Simulation summary

Formula	Space group	Case	expt.	Theory	Remark	Result
NiRuW2	P4/mmm	-	-	r²SCAN	-	crystal density 15.77 g cm⁻³; formation energy ΔEcp relative to the most competing phases 70 meV/atom; E_coh 6.69 eV/atom; total DOS at the Fermi energy 0.56 per eV per atom
rock salt lithium bromide	-	(311) slab	-	r2SCAN+rVV10	-	surface energy σ 0.37 J/m^2
GdZr6TaO16	P1	-	-	r²SCAN	-	volume per atom 11.8 Å³/atom
Ta12Nb12In7C12	P-6m2	-	-	r²SCAN	-	net magnetic moment μ 0.00 μ_B/atom
Li3Ga3As4O12	P21212	-	-	r²SCAN	-	crystal density 3.71 g cm⁻³; formation energy ΔEcp relative to the most competing phases -3 meV/atom; E_coh 4.49 eV/atom
ZrVCu4	F-43m	(110) surface	-	r²SCAN	-	surface energy σ 2.01 J/m^2
Al2PdRh	R-3m	-	-	r²SCAN	-	formation energy -0.99 eV/atom
Ge2NiY	Cmcm	(131) slab	-	RPBE	-	DFT-RPBE adsorption energy Ead of molecularly adsorbed H2 -0.12 eV
C2Fe4Zn	Pnma	-	-	r²SCAN	-	volume per atom 10.0 Å³/atom
Cu11Ga4Zn	Pm-3m	-	-	r²SCAN	-	crystal density 8.80 g cm⁻³; formation energy ΔEcp relative to the most competing phases 25 meV/atom; E_coh 3.57 eV/atom; total DOS at the Fermi energy 0.24 per eV per atom
ScHf4Ir2Cu3Sn5	C2	neutral Cu vacancy, Cu-rich	-	r²SCAN	-	E_f 1.62 eV
La2GaN3	C2/c	(001) surface	-	r2SCAN+rVV10	-	ionization energy (IE) calculated with a semilocal XC functional 4.26 eV; CBM depth below vacuum (semi-local functional) 2.20 eV
Cs3Cu3O8Sb2	R-3m	(11-23) slab	-	r²SCAN	perhaps lowered by a distortion	surface energy σ 0.49 J/m^2
Ag3S4Ta	P-43m	-	-	r²SCAN	-	formation energy -0.58 eV/atom
GaLi13Nb14O28	P-3	-	-	r²SCAN	-	net magnetic moment μ 0.00 μ_B/atom
GePt2Si	Pmn21	-	-	r²SCAN	−1.55 eV on another face	ΔE_ads(CO) at the r²SCAN level -0.70 eV
Cu24O32Sr7Zn	Pmm2	-	-	a learned potential, on a structure that the potential relaxed and DFT didn't	-	MLIP-relaxed volume (no DFT relaxation) 12.95 Å³/atom; formation energy from a machine-learning potential on its own relaxed structure without DFT relaxation -1.267 eV/atom; machine-learned force field energy above the hull of competing phases (MLFF-optimised geometry, not optimised by DFT) 60 meV/atom
InPt3Sn5	C2/c	H interstitial	-	r²SCAN	-	binding energy (BE) of one additional H atom -1.05 eV; partial atomic volume of a single added H atom 9.4 Å³; change in total cell magnetisation on addition of one hydrogen atom 0.00 μ_B
Hg2CdSe3	Cc	Se vacancy	-	a hydrogen-like model (on r2SCAN+rVV10's band mass)	a hydrogen-like estimate	HSE06-calculated depth of the deepest anion vacancy defect level, measured from the nearer of the VBM and CBM 0.01 eV; depth of the defect donor level from the conduction band edge (HSE06 hybrid functional) 0.00 eV
LiN3Zr2	C2/c	-	-	r²SCAN	-	hydrogenic donor binding energy 1.6 meV; donor Bohr radius 69.4 Å; static permittivity εs in the screened Coulomb potential of a point charge 62.4
AgCdCsS2	Cccm	-	AgCdCsS2 (alloy, I4/mmm): band gap 2.42 eV (diffuse reflectance)	r2SCAN+rVV10	-	calculated band gap 2.46 eV
BrC4NSc4Ti2	P-3m1	-	-	r²SCAN	-	formation energy -1.12 eV/atom
Bi5La3O12	I-43m	-	-	HSE06 with spin-orbit coupling	-	HSE06 direct–fundamental gap difference including SOC 0.00 eV; spin–orbit lowering of the HSE06 gap Eg 0.09 eV
AsLaOZn	P63mc	-	-	the study of doping limits (r2SCAN, against HSE06's band edges)	-	n-type doping limit below the CBM 0.16 eV; p-type Fermi-level pinning energy above the valence-band maximum -0.52 eV
NPaTe	P4/nmm	-	-	r²SCAN	-	crystal density 9.02 g cm⁻³; formation energy ΔEcp relative to the most competing phases -176 meV/atom; E_coh 6.22 eV/atom
IrSi2	Fm-3m	-	-	GGA-PBEsol	-	net magnetic moment μ 0.00 μ_B/atom
K2S3Sc6Se6	P63/mcm	-	-	r²SCAN	-	net magnetic moment μ 0.00 μ_B/atom
Cs8GeHf2O35TeTi11Zr2	P1	-	-	r2SCANh	-	net magnetic moment μ 0.00 μ_B/atom
NH4Mo5S10·2NH3	Pm	-	-	rev-vdW-DF2	-	formation energy -0.63 eV/atom
bowieite (rhodium(III) sulfide)	-	-	density 6.4 g/cm³ (orthorhombic), cohesive energy 4.61 eV per atom	r2SCAN+rVV10	-	crystal density 6.43 g cm⁻³; formation energy ΔEcp relative to the most competing phases -27 meV/atom; E_coh 4.82 eV/atom
C3In2O9	R32	-	-	r²SCAN	-	net magnetic moment μ 0.00 μ_B/atom
Cl2Nd5Zn4	I4/mmm	-	-	r2SCAN+rVV10	-	compression modulus 58 GPa